compound & symmetry & case & measured & method & remark & result \\
\hline
ordered BeSe$_{0.75}$S$_{0.25}$ & P-43m, #215 & neutral oxygen interstitial defect, 64 atoms/cell & - & GGA-PBE & - & calculated widest gap near the Fermi level 2.303 eV; calculated gap between filled and empty levels 2.303 eV \\
ScGa$_5$N$_6$ & R3, #146 & - & - & HSE & - & calculated widest gap near the Fermi level 3.446 eV; calculated gap between filled and empty levels 3.446 eV \\
Mo2S2SeTe & P3m1 & - & - & optB86b-vdW & - & calculated widest gap near the Fermi level 0.436 eV; calculated gap between filled and empty levels 0.436 eV \\
Zn$_5$MgO$_6$ & P3m1, #156 & - & - & vdW-DF-cx & - & calculated widest gap near the Fermi level 1.191 eV; calculated gap between filled and empty levels 1.191 eV \\
ordered In$_{0.5}$Ga$_{0.5}$N & P3m1, #156 & - & In0.5Ga0.5N (alloy, wurtzite, P63mc): band gap 1.75 eV (film, 295 K, optical absorption) & r²SCAN & - & calculated widest gap near the Fermi level 0.465 eV; calculated gap between filled and empty levels 0.465 eV \\
Ga$_2$AlIn$_3$P$_6$ & P31m, #157 & - & - & r²SCAN & - & calculated widest gap near the Fermi level 1.422 eV; calculated gap between filled and empty levels 1.422 eV \\
Cd$_6$S$_5$Se & Cm, #8 & zinc atom occupying a cadmium lattice site (site 1 of 6), site fraction 1/18 & - & r²SCAN & - & calculated widest gap near the Fermi level 1.519 eV; calculated gap between filled and empty levels 1.519 eV \\
ZnSiN$_2$ & P3m1, #156 & indium atom occupying a zinc lattice site, site fraction 1/9 & - & DFT-LDA & - & calculated widest gap near the Fermi level 0.824 eV; calculated gap between filled and empty levels 0.000 eV \\
Ga2PAs & Pm & - & Ga2PAs (alloy, F-43m): band gap 2.0 eV (300 K) & r²SCAN & - & calculated widest gap near the Fermi level 1.590 eV; calculated gap between filled and empty levels 1.590 eV \\
AlInCdO$_4$ & R3m, #160 & neutral oxygen-site vacancy (site 2 of 4), 28 atoms/cell & - & PBE+D3(BJ) & - & calculated widest gap near the Fermi level 0.353 eV; calculated gap between filled and empty levels 0.046 eV \\
InZnScO$_4$ & R3m, #160 & chlorine atom occupying an oxygen lattice site (next to 1 Sc and 3 Zn), site fraction 1/16 & - & DFT-LDA & - & calculated widest gap near the Fermi level 1.795 eV; calculated gap between filled and empty levels 0.000 eV \\
SnGe3O8 & Cmmm & - & - & rSCAN & - & calculated widest gap near the Fermi level 1.817 eV; calculated gap between filled and empty levels 1.817 eV \\
ordered CdS$_{0.5}$Te$_{0.5}$ & R3m, #160 & neutral tellurium interstitial, 28 atoms/cell & - & optB88-vdW & - & calculated widest gap near the Fermi level 0.365 eV; calculated gap between filled and empty levels 0.365 eV \\
Si2CO6 & C2 & B substituting for C, 1 in 4 & - & GGA-PBE & doubtful: the pseudopotential, basis or grid may have caused an error & calculated widest gap near the Fermi level 7.293 eV; calculated gap between filled and empty levels 0.000 eV \\
ZnBa$_2$Ge$_2$O$_7$ & P-42$_1$m, #113 & neutral barium-site vacancy, 24 atoms/cell & - & r²SCAN & - & calculated widest gap near the Fermi level 3.662 eV; calculated gap between filled and empty levels 0.000 eV \\
Be3ZnO4 & Amm2 & - & - & PBE0@PBE & - & calculated widest gap near the Fermi level 6.233 eV; calculated gap between filled and empty levels 6.233 eV \\
TiSiC$_2$ & R3m, #160 & - & - & HSEsol & - & calculated widest gap near the Fermi level 2.062 eV; calculated gap between filled and empty levels 2.062 eV \\
ordered W$_{0.75}$Mo$_{0.25}$Se$_2$ & Imm2, #44 & - & - & DFT-LDA & - & calculated widest gap near the Fermi level 0.885 eV; calculated gap between filled and empty levels 0.885 eV \\
Li3NbS4 & P-43m & As substituting for S, 1 in 16 & - & SCAN & - & calculated widest gap near the Fermi level 1.954 eV; calculated gap between filled and empty levels 0.000 eV \\
Mg4ZrSnO8 & P2/m & Bi substituting for Mg (site 2 of 2), 25% Bi & - & SCAN & doubtful & calculated widest gap near the Fermi level 0.414 eV \\
ScBi2FeO6 & R3 & Sn substituting for Fe, 1 in 4 & - & GGA-PBEsol & not the ground state & calculated widest gap near the Fermi level 1.035 eV; calculated gap between filled and empty levels 0.000 eV \\
GaAl4P5 & Cm & - & - & PBE0 & - & calculated widest gap near the Fermi level 2.976 eV; calculated gap between filled and empty levels 2.976 eV \\
Mo4S3Se2Te3 & Cm & - & - & HSE06@PBE & - & calculated widest gap near the Fermi level 0.974 eV; calculated gap between filled and empty levels 0.974 eV \\
HfZrS4 & - & neutral S vacancy (next to 2 Hf and 1 Zr) in a sheet, 36-atom cell & - & GGA-PBEsol & - & calculated widest gap near the Fermi level 1.258 eV; calculated gap between filled and empty levels 0.000 eV \\